Simulation summary

Crystal & Symmetry & Theory & Remark & Computed band gap [eV] & experimental value \\
\hline
Cs2InRhTe2Se2 & P-3m1 & HSE06 & - & 1.08 & - \\
In$_{2}$Se$_{5}$ & C2/c & r²SCAN+rVV10 & - & 1.40 & - \\
Ga$_{3}$MgGeN$_{5}$ & Cmc2$_{1}$ & r2SCAN & - & 1.93 & - \\
Sc$_{4}$Au$_{3}$AgO$_{8}$ & P6$_{3}$/mmc & HSE06 & - & 3.03 & - \\
Li$_{2}$C$_{5}$O$_{5}$·2H$_{2}$O & C2/c & r²SCAN+rVV10 & - & 1.87 & - \\
Nb$_{20}$ScGdLi$_{2}$O$_{32}$ & P1 & HSE06 & - & 1.04 & - \\
BeZnS$_{2}$ & P4$_{1}$2$_{1}$2 & DD-RSH-CAM with spin-orbit coupling & - & 5.36 & - \\
Cd2SiO4 & Fd-3m & HSE06 & - & 2.88 & - \\
TlSbO3 & R3m & HSE06 & - & 1.60 & - \\
TaO$_{2}$F (tantalum dioxyfluoride) & Imma & GW (G0W0@r²SCAN) & - & 5.04 & TaO2F (Pm-3m): optical gap = 4.1 eV (powder, diffuse reflectance) \\
CoSc9Ga2Ta3Nb9O48 & P1 & HSE06 & - & 3.26 & - \\
Ag2TeO3 & P21/c & HSEsol & - & 3.14 & - \\
Dy$_{5}$CrB$_{6}$O$_{18}$ & P$\bar{3}$ & HSE06 & 4f levels left out & 5.10 & - \\
Li3CuGa2Al2Ge8N16 & Pm & HSE06 & - & 2.44 & - \\
Ca$_{3}$SrLi$_{6}$P$_{2}$N$_{8}$ & P2$_{1}$/c & HSEsol & - & 2.69 & - \\
antifluorite Mg2Ge & Fm-3m & HSE06 & - & 0.51 & band gap = 0.54 eV (polycrystal) \\
HfMg$_{2}$Te$_{4}$ & Cmmm & r²SCAN+rVV10 & - & 0.55 & - \\
TcHg$_{10}$SiSe$_{4}$S$_{8}$ & P1 & HSE06 & - & 1.13 & - \\
Na$_{3}$BO$_{4}$ & P2$_{1}$/c & HSE06 & - & 5.20 & - \\
Al$_{4}$Lu$_{2}$Ba$_{6}$O$_{15}$ & P2/c & HSE06 & - & 5.46 & - \\
In$_{10}$MgSe$_{10}$S$_{6}$ & R3m & r2SCAN & - & 0.56 & - \\
HfGeO4 & I41/amd & HSE06 & - & 6.19 & - \\
CuLuO$_{2}$ & R$\bar{3}$m & r2SCAN & - & 2.73 & - \\
Sc$_{2}$O$_{2}$Te & C2/c & HSE06 & - & 1.78 & - \\